LaPdAuIn in R3m
functional: PET-MAD-S 1.6 (machine-learned potential)
elastic constant C44: 27.63 GPa
Poisson's ratio (Hill average): 0.345
longitudinal speed of sound in a polycrystal: 3.301 km/s
transverse speed of sound in a polycrystal: 1.607 km/s
elastic Debye temperature: 189.1 K

Ba2Sr3In5Sn in P-6m2, neutral In-on-Sr antisite (5-fold site), 33-atom cell
functional: r2SCAN meta-GGA
density of states within about 0.4 eV of the Fermi level: 0.432 states/eV per atom

Np2Ni2In in P4/mbm, substitutional Sn on the In site (Sn_In), site fraction 1/6
functional: MACE-MPA-0 (machine-learned potential)
remark: not the ground state
substitution energy: -0.48 eV

NaSc2BiO6 in R3, Ca substituting for Na, 1 in 4
functional: r2SCAN meta-GGA
remark: doubtful
net spin moment of the cell: 0.926 μB

Ti12AgIn3 in P4/mmm
functional: vdW-DF-C09
density of states within about 0.4 eV of the Fermi level: 1.358 states/eV per atom

Zr3VSe8 in R-3m, sheet, 1 layer
functional: r2SCAN+D3(BJ)
work function: 5.92 eV

Mg2TaN3 in C2/c, (110) slab, t_film = 9.9 Å
functional: HSEsol
electron affinity: 2.02 eV

cinnabar (HgS), substitutional Si on the Hg site (Si_Hg), site fraction 1/12
functional: HSE06 hybrid DFT
remark: doubtful: it includes the strain energy of another functional's geometry
substitution energy: 1.41 eV

Fe3Ni2 in Pmna
functional: r2SCAN meta-GGA
net moment: 1.90 μB/atom
measured: Fe0.6Ni0.4 (alloy, Fm-3m): saturation moment per atom 1.78 μB (magnetisation)

Si3C2Ge in P1, substitutional P on the Si site (P_Si) (site 1 of 6), site fraction 1/12
functional: r2SCAN meta-GGA
substitution energy: 1.47 eV

Hg2TeS in P1
functional: r2SCAN meta-GGA
remark: doubtful: it includes the strain energy of another functional's geometry
energy of mixing from HgTe and HgS in the P3221 structure: 31.37 meV/atom

Pd13Al9 in P-3m1, substitutional Zn on the Al site (Zn_Al) (site 1 of 3), site fraction 1/18
functional: GGA-PBEsol
density of states within about 0.4 eV of the Fermi level: 0.324 states/eV per atom

Cs6AgAuO2 in P-6m2
functional: RS-DDH
theoretical band gap: 2.77 eV

V4Co3Ru in Im-3m
functional: GGA-PBEsol
volume: 12.1 Å³/atom

MgCdTe2 in R3m, substitutional Ga on the Mg site (Ga_Mg) (site 1 of 2), site fraction 1/8
functional: DD-r2SCANH
theoretical gap between filled and empty levels: 0.000 eV

Ti7NbMo2Ni2 in I4mm
functional: PET-OMat-S (machine-learned potential)
volume: 15.6 Å³/atom

PbCd4Te5 in Imm2, (100) slab, t_film = 6.9 Å
functional: HSE12
remark: doubtful: it includes the strain energy of another functional's geometry
surface energy: 0.22 J/m2

Ta4NiPt in I422
functional: BLYP
density of states within about 0.4 eV of the Fermi level: 0.882 states/eV per atom
energy of mixing from Ta2Ni and Ta2Pt in the I4/mcm structure: -2.657 meV/atom

ScHfRhZn in P4mm, substitutional In on the Zn site (In_Zn), site fraction 1/8
functional: HSE06 hybrid DFT
remark: doubtful: the cells may differ in a second way, such as a distortion that only some of them made, so their differences needn't come from the stated change
substitution energy: -0.06 eV

TiClI2 in Ama2
functional: rMS-RPBEl
remark: doubtful: the cell's symmetry or starting geometry may have kept it from a lower structure
density of states within about 0.4 eV of the Fermi level: 0.452 states/eV per atom
spin polarisation near the Fermi level: 93.93 %
largest spin moment on one atom: 0.915 μB

HfZr3C2N2 in C2/m
functional: HISS
theoretical band gap: 0.00 eV

NaBaTa2O6 in Cmmm, neutral O vacancy (V_O) (site 2 of 2), 30-atom supercell
functional: GGA-PBEsol
density of states within about 0.4 eV of the Fermi level: 0.229 states/eV per atom

VTe2 in P-3m1, substitutional Zr on the vanadium site (Zr_V), site fraction 1/9
functional: HSE03
net spin moment of the cell: 13.18 μB
largest spin moment on one atom: 1.967 μB

AgAuNi6In2 in Cm
functional: r2SCAN meta-GGA
density of states within about 0.4 eV of the Fermi level: 0.961 states/eV per atom

α-Ta2C, substitutional Ge on the C site (Ge_C), site fraction 1/9
functional: GGA-PBEsol
density of states within about 0.4 eV of the Fermi level: 0.363 states/eV per atom

Pd2BiTe3 in P-3m1, substitutional P on the Te site (P_Te), site fraction 1/18
functional: r2SCAN+SOC
remark: doubtful: it includes the strain energy of another functional's geometry
substitution energy: 0.75 eV

Ca2Pd4Ga3Si in P-4m2, substitutional Pt on the Pd site (Pt_Pd) (site 1 of 3), Pt doping level: 12.5%
functional: GGA-PBEsol
density of states within about 0.4 eV of the Fermi level: 0.476 states/eV per atom

Au8Ga2Sb in C2/m
functional: MACE-MPA-0 (machine-learned potential)
bulk modulus: 92 GPa

BaMgS2O8 in R-3, substitutional vanadium on the S site, V doping level: 25%
functional: GGA-PBEsol
theoretical widest gap near the Fermi level: 3.742 eV
theoretical gap between filled and empty levels: 0.000 eV

YFe2O4 in C2/m, neutral interstitial Fe (Fe_i), 28-atom supercell
functional: r2SCAN+rVV10
net spin moment of the cell: 4 μB
largest spin moment on one atom: 3.652 μB

La2AgIn3 in P3m1, neutral antisite In on the Ag sublattice (In_Ag), 36-atom supercell
functional: HSE12s
density of states within about 0.4 eV of the Fermi level: 0.377 states/eV per atom

Cu2SiSe3 in Cmc21, (100) surface, 17.2 Å film
functional: GGA-PBEsol
ionization energy: 4.76 eV